Computed values

compound & space group & system & functional & remark & result & measured \\
\hline
ZrTi2TaVN5 & Imm2 & - & PET-OMat-S (machine-learned potential) & doubtful: the cell and its end members may not have kept one structure & mixing enthalpy with respect to Immm ZrTi2V2N5 and Immm ZrTi2Ta2N5 -9.835 meV/atom & - \\
InAl2P3 & P3m1 & neutral phosphorus self-interstitial (P_i), 24-atom supercell, elemental reference states & PBE & - & ΔEf 2.95 eV & - \\
(11-20)-oriented CSi3 surface & P3m1 & d_slab = 8.4 Å & Tersoff (force field) & - & surface formation energy 0.83 J m⁻² & - \\
HfZr3Si3Ge & Pm & - & r2SCAN & - & average DOS within approximately ±0.4 eV of the Fermi level 0.281 states/eV per atom & - \\
(100)-oriented potassium aluminum tetrafluoride surface & I-4m2 & d_slab = 11.0 Å & SevenNet-l3i5+D3(BJ) (machine-learned potential) & - & surface formation energy 0.30 J m⁻² & - \\
eta2-AlCu & C2/m & - & PBE & - & closest atom–atom distance 2.410 Å & - \\
(010)-oriented Ga4PAs3 surface & Cm & d_slab = 4.0 Å & LDA & - & conduction band minimum below the vacuum level 3.82 eV & - \\
(001)-oriented SnGeO4 surface & P21/c & d_slab = 7.6 Å & PBEsol & - & surface formation energy 1.49 J m⁻² & - \\
(100)-oriented WGeSi surface & I4mm & d_slab = 4.9 Å & optB86b-vdW & doubtful: it includes the strain energy of another functional's geometry & surface formation energy 2.39 J m⁻² & - \\
InAlCTe & R3m & - & PBEsol & - & unit-cell parameter a 3.579 Å; c 21.80 Å; crystal density 5.795 g/cc; average nearest-neighbor distance 2.296 Å; closest atom–atom distance 2.079 Å & - \\
Fe2Co2PdPtMnNi & R3m & - & PBE & - & volume 13.0 Å³ per atom & - \\
Pt2Ni2GeSi & P3m1 & - & PBEsol & - & volume 13.7 Å³ per atom & - \\
Ge4Si & P-1 & neutral hydrogen at an interstitial site (H_i), calculated in a cell of 30 atoms & PBE & doubtful & total magnetization of the cell 0.138 Bohr magnetons; largest on-site spin moment 0.009 Bohr magnetons & - \\
Sc2Ni2In & P4/mbm & - & PBE & doubtful: the average over energy may be far from the value at the Fermi level itself, and can even change the other way & average DOS within approximately ±0.4 eV of the Fermi level 0.737 states/eV per atom & - \\
GeCrTe3 & - & ultrathin sheet & LDA & - & unit-cell parameter a 6.711 Å; average nearest-neighbor distance 2.560 Å; geometric thickness (center to center of the outermost atoms) 3.346 Å; Ge–neighbour distance averaged over the 4 closest atoms 2.527 Å & - \\
Ni3Sn4 & C2/m & (001) surface, 5.1 Å film & PBE & - & work function Φ 4.34 eV & - \\
Ag2AlInW4O16 & P2 & - & PET-MAD-S 1.6+D3(BJ) (machine-learned potential) & - & Voigt–Reuss–Hill shear modulus 38.14 GPa; E_Hill 102.6 GPa; Γ-point frequency of the computational cell's topmost phonon branch 925.7 cm-1; mixing enthalpy with respect to P2/c AgInW2O8 and P2/c AgAlW2O8 12.00 meV/atom; ν (Hill average) 0.346; vL (polycrystal) 4.548 km s⁻¹ & - \\
CSi7 & Cm & - & Tersoff (force field) & - & volume 17.1 Å³ per atom & - \\
(110)-oriented rock-salt titanium mononitride surface & Fm-3m & d_slab = 8.9 Å & PBEsol & - & average nearest-neighbor distance 2.032 Å; film thickness (nucleus to nucleus) 7.372 Å; closest atom–atom distance 1.975 Å & - \\
MgZnO2 & R-3m & gold at the zinc position (Au_Zn), -1.5% biaxial strain in the (0001) plane (cubic {111}), 25% Au substitution & HSE06 & - & calculated maximum gap around the Fermi energy 1.740 eV; calculated energy gap between occupied and unoccupied states 1.740 eV; total magnetization of the cell 1 Bohr magnetons; largest on-site spin moment 0.524 Bohr magnetons & Mg0.5Zn0.5O (alloy): band gap = 4.5 eV (film) \\
GeSi2N4 & Pm & carbon at the nitrogen position (C_N) (site 5 of 8), substitution level 1/16 & PBE & - & unit-cell parameter a 7.787 Å; b-axis length 3.001 Å; c 7.851 Å; ⟨dNN⟩ (dopant site, 3-fold coordination) 1.851 Å; change in average atomic volume 1.117 % & - \\
Ta2NbN3 & Amm2 & - & LAK & - & average DOS within approximately ±0.4 eV of the Fermi level 0.040 states/eV per atom & - \\
(001)-oriented NaO3Cl surface & P21/m & d_slab = 6.2 Å & revTPSS & - & conduction band minimum below the vacuum level 1.09 eV & - \\
Pb2SSe & R-3m & - & HSE06 & - & calculated energy gap 0.72 eV & PbS0.5Se0.5 (alloy, Fm-3m): band gap = 0.33 eV (300 K) \\
MgZnGe2O6 & R3 & antimony at the germanium position (Sb_Ge) (site 2 of 2), substitution level 1/8 & PBEsol & - & unit-cell parameter a 5.042 Å; c 13.91 Å; ⟨dNN⟩ (dopant site, 6-fold coordination) 2.051 Å; change in average atomic volume 3.159 % & - \\
Mg7Li & P-6m2 & silver at the magnesium position (Ag_Mg) (site 2 of 3), substitution level 1/21 & PBEsol & - & average DOS within approximately ±0.4 eV of the Fermi level 0.382 states/eV per atom & - \\
(10-10)-oriented CoAu3Cu2Sn6 surface & P-3m1 & d_slab = 10.8 Å & vdW-DF-cx & doubtful: it includes the strain energy of another functional's geometry & surface formation energy 1.10 J m⁻² & - \\
BeTiNi2 & P4/mmm & neutral beryllium on the nickel site (Be_Ni), calculated in a cell of 32 atoms & PBEsol & - & average outward movement of the atoms coordinating the defect site 0.035 Å; maximum host-atom displacement Δr_max 0.060 Å & - \\
B2 CoAl & Pm-3m & neutral Co vacancy, 32-atom cell, Al-rich & PBE & doubtful: it includes the strain energy of another functional's geometry & ΔEf 0.04 eV & - \\
Nb4MnC2S4 & P2/m & Br substituting for S (4-fold site), 12.5% Br & PBEsol & - & average DOS within approximately ±0.4 eV of the Fermi level 0.396 states/eV per atom; spin polarisation near the Fermi level -3.62 %; total magnetization of the cell 8.075 Bohr magnetons; largest on-site spin moment 3.671 Bohr magnetons & - \\
(110)-oriented alpha-tin surface & Fd-3m & 11.7 Å film with H-terminated surfaces & r2SCAN+rVV10 & - & conduction band minimum below the vacuum level 4.28 eV & - \\
(110)-oriented body-centered cubic tungsten surface & - & d_slab = 11.2 Å & LDA+SOC & - & average DOS within approximately ±0.2 eV of the Fermi level 0.659 states/eV per atom & - \\